Computed values

Task: estimate the GGA-PBEsol result for Cu2InMnSe4 (I-42m, tetragonal).
Answer: electronic DOS in a window of about ±0.2 eV centered on the Fermi energy 0.308 states/eV per atom, spin polarization near the Fermi level 99.22 % and largest on-site spin moment 3.719 μ_B

Task: estimate the PET-MAD-S 1.6 (machine-learned potential) result for Ga6BAs7 (R3m).
Answer: lowest zone-center optical phonon frequency (negative if imaginary) 36.98 1/cm

Task: estimate the BEEF-vdW result for GaAlPAs (P3m1) (+3% biaxial strain in the (0001) plane).
Answer: conduction-band effective mass 0.07 m_0

Measurements on Nb (phase not stated) find a Debye temperature of 275 K (low temperature limit).
Q: What does ADP (force field) give for Nb (niobium metal) (Fd-3m, cubic)?
A: The elastic-constant Debye temperature T_D is 307.9 K.

Q: What does PET-MAD-S 1.6 (machine-learned potential) give for Ga5N2PAs2 (R3m, rhombohedral)?
A: The compression modulus is 96 GPa.

Q: What does HSE give for BaCa3O4 (Cmmm) (at 3 GPa)?
A: The volume is 15.3 A^3/atom.

Task: estimate the r2SCAN+rVV10 result for NiAs-type barium monoxide (ε_biax = -1.6% in the (11-20) plane).
Answer: strain energy 4.728 meV per atom and avg. in-plane stress (+ = tension) -2.147 GPa

Task: estimate the M06-2X result for tetragonal cesium tin tribromide (ε_biax = +1.5% in the (001) plane).
Answer: calculated band-gap energy 3.36 eV

Q: What does MACE-MPA-0 (machine-learned potential) give for Ce2FeNiN (P4/mmm) (remark: without LO-TO splitting)?
A: The highest phonon wavenumber at q = 0 (without LO–TO splitting) is 688 1/cm.

Q: What does vdW-DF2 give for TiWO5 (Pmc2_1, orthorhombic) (uniaxially strained by -0.75% along [100])?
A: The conduction-band effective mass is 0.98 m_0.

Q: What does r2SCAN+SOC give for ZrScZn4 (P6_3mc, hexagonal)?
A: The heat of formation is -0.34 eV atom⁻¹.

In experiments on PtS2Cl6 (P-1), a = 4.339, b = 6.821, c = 8.174 Å (on the paper's own axes).
Task: estimate the r2SCAN+D3(BJ) result for PtS2Cl6 (P-1, triclinic).
Answer: a 4.947 Å, lattice parameter b 5.980 Å, lattice constant c 7.958 Å, ρ 3.511 g/cm3, mean nearest-neighbour distance 2.114 Å and shortest Pt–X distance (X in the first shell) 2.266 Å

Task: estimate the HSE result for Mn6GaGe (P4/mmm, tetragonal) (ε_biax = +2% in the (100) plane).
Answer: magnetic moment 1.02 Bohr magnetons per atom

Q: What does HSE give for Cu2ZnCdGa2S6 (P1, triclinic)?
A: The calculated direct band gap is 1.643 eV and the hole effective mass m_h* harmonically averaged over directions is 0.513 m_0.

Task: estimate the GGA-PBEsol result for Au2InGaS4 (I-42m, tetragonal).
Answer: volume 22.4 A^3/atom

Task: estimate the rev-vdW-DF2 result for Zn2Ga2S2Se3 (P-3m1).
Answer: conduction-band effective mass 0.10 m_0

Task: estimate the GGA-PBEsol result for PbGeSeO6 (P312).
Answer: volume 12.8 A^3/atom

Q: What does WC give for Pb3ZrTi2O9 (Pm, monoclinic)?
A: The calculated band-gap energy is 2.08 eV.

Q: What does vdW-DF2 give for AuNiCo6In4 (P3m1, trigonal) (keeping the AuAgCo6In4 lattice)?
A: The electronic DOS in a window of about ±0.4 eV centered on the Fermi energy is 1.175 states/eV per atom, the spin polarization near the Fermi level is -58.76 % and the largest on-site spin moment is 1.772 μ_B.

Task: estimate the rVV10 result for RuN3O3Cl (P6_3mc, hexagonal).
Answer: heat of formation -0.25 eV atom⁻¹

Q: What does HLE17 give for Sn3SiS4Se4 (P2/m, monoclinic) (ε_biax = +1.5% in the (100) plane)?
A: The hole effective mass m_h* harmonically averaged over directions is 1.658 m_0.

Q: What does HSE give for ordered RbTe0.75Se0.25 (Pm, monoclinic)?
A: The calculated band-gap energy is 1.68 eV.

Q: What does PET-OMat-S (machine-learned potential) give for BaLaFeTaO6 (I-4, tetragonal) (uniaxially strained by -0.8% along [100])?
A: The volume is 13.7 A^3/atom.

Task: estimate the MACE-MPA-0 (machine-learned potential) result for Ag2SbInSe4 (Ama2).
Answer: lowest zone-center optical phonon frequency (negative if imaginary) -28.15 1/cm